Computed values

* InN3Sc2 in P-3m1, trigonal: AM05 volume per atom 11.6 Å^3/atom
* orthorhombic SrSnO3 in Pnma, at 2.5 GPa: PET-MAD-S 1.6 (machine-learned potential) volume per atom 13.1 Å^3/atom; vs experimental value: SrSnO3 (Pnma) at ambient pressure: volume = 13.13 Å³/atom (diffraction)
* Ga2CS in P3m1, +1% biaxial strain in the (0001) plane: r2SCAN meta-GGA volume per atom 16.4 Å^3/atom
* HfO3Pb in R3m, rhombohedral, +1% biaxial strain parallel to (0001): DFT-LDA volume per atom 14.0 Å^3/atom; vs experimental value: unstrained HfO3Pb (Pbam): volume = 14.12 Å³/atom (diffraction)